DFT results

* cubic perovskite NbBaO3 in Pm-3m, under an applied pressure of 15 GPa: WC volume 12.7 Å³/atom; vs measured: NbBaO3 (Pm-3m) at ambient pressure: volume = 13.18 Å³/atom (diffraction)
* HgPb2I2Cl2 in Cm: PBEsol hole mass (harmonic mean over directions) 0.380 m_e, shear modulus (Hill average) 5.50 GPa, Young's modulus (Hill average) 14.24 GPa, highest zone-centre vibration of the computed cell 178.4 cm⁻¹, Poisson's ratio (Hill average) 0.294, longitudinal speed of sound in a polycrystal 1.768 km/s
* rhombohedral Lu3S2 in R-3m: HSE06 density of states within about 0.2 eV of the Fermi level 0.509 states/eV per atom, shear modulus (Hill average) 54.09 GPa, Young's modulus (Hill average) 132.3 GPa, elastic constant C11 151.6 GPa, elastic constant C12 33.85 GPa, elastic constant C13 52.42 GPa
* rhombohedral Ga4InP2As3 in R3m, under an applied pressure of 2 GPa: HSE06 change in volume -2.526 %
* Ta2NbMo5 in C2/m: r2SCAN+SOC volume 16.4 Å³/atom
* cubic Mg4SSe3 in Pm-3m, +1.6% uniaxial strain parallel to [110]: PET-OMAD-S (machine-learned potential) volume 19.7 Å³/atom
* rhombohedral ZnCuNiLa in R3m: PBEsol lowest optical phonon at the zone centre (negative if imaginary) 83.50 cm⁻¹, resistivity from phonons at 300 K (in the basal plane) 24.45 μΩ cm, resistivity from phonons at 300 K (along c) 64.51 μΩ cm, electron-phonon coupling constant λ 0.557, electrons' mean free path at 300 K 4.397 nm
* Li2PtS2 in Cmc21: r2SCAN+SOC volume 16.5 Å³/atom
* hexagonal Sn3Al2Ba in P6/mmm: PBEsol (remark: doubtful: it relaxed to a cell whose proportions differ from the given one's by over 8%) density of states within about 0.2 eV of the Fermi level 0.510 states/eV per atom, Drude plasma energy (mean over directions) 6.522 eV, Drude plasma energy (in the basal plane) 5.710 eV, Drude plasma energy (along c) 7.899 eV, resistivity times mean free path, ρλ (mean over directions) 11.61 10⁻¹⁶ Ω m², resistivity times mean free path, ρλ (in the basal plane) 14.25 10⁻¹⁶ Ω m²
* monoclinic AgAuCu3 in C2/c: BEEF-vdW density of states within about 0.4 eV of the Fermi level 0.290 states/eV per atom
* tetragonal In2Hg2Sr in I4/mmm: PET-OMAD-S (machine-learned potential) (remark: without LO-TO splitting) top optical phonon 128 cm-1
* tetragonal ZnCdTl2F6 in P4/mmm: HSE06 volume 16.2 Å³/atom
* CrNi3Zn2 in P4/mmm: AM05 volume 11.2 Å³/atom
* tetragonal RhCoBaGe2 in I-4m2: r²SCAN density of states within about 0.2 eV of the Fermi level 0.293 states/eV per atom, Drude plasma energy (mean over directions) 2.833 eV, Drude plasma energy (in the basal plane) 2.427 eV, Drude plasma energy (along c) 3.506 eV, resistivity times mean free path, ρλ (mean over directions) 31.95 10⁻¹⁶ Ω m², resistivity times mean free path, ρλ (in the basal plane) 38.38 10⁻¹⁶ Ω m²
* monoclinic La4SeO in Cm: HSE06 density of states within about 0.4 eV of the Fermi level 0.809 states/eV per atom
* TiHfV2N4 in P3m1: PET-OMat-S (machine-learned potential) energy of formation -1.36 eV/atom
* hexagonal Al5C3N in P63mc: HSE12s theoretical band gap 1.61 eV; vs measured: Al5C3N (alloy, P63/mmc): band gap = 2.2 eV
* orthorhombic Au5Ti in Cmmm, under an applied pressure of 15 GPa: HSEsol net moment 0.18 μB/atom
* Bi4Se3O4 in Amm2, -1.2% biaxial strain in the (010) plane: DD-RSH-CAM theoretical smallest direct gap 1.689 eV
* orthorhombic Bi2S2BrCl in Pmm2: SevenNet-l3i5+D3(BJ) (machine-learned potential) (remark: doubtful: it relaxed to a cell whose proportions differ from the given one's by over 8%) highest zone-centre vibration of the computed cell 274.9 cm⁻¹
* orthorhombic Ti2CuCo in Imm2: MACE-MPA-0 (machine-learned potential) lowest optical phonon at the zone centre (negative if imaginary) 54.16 cm⁻¹
* CsLiCu2Br4 in I222: HSE06 theoretical band gap 3.72 eV
* hexagonal Nb2ZrHf3N6 in P-6m2: PBEsol energy of formation -1.65 eV/atom
* orthorhombic In2Au4SbBi in Fmmm: LDA (remark: doubtful) density of states within about 0.2 eV of the Fermi level 0.458 states/eV per atom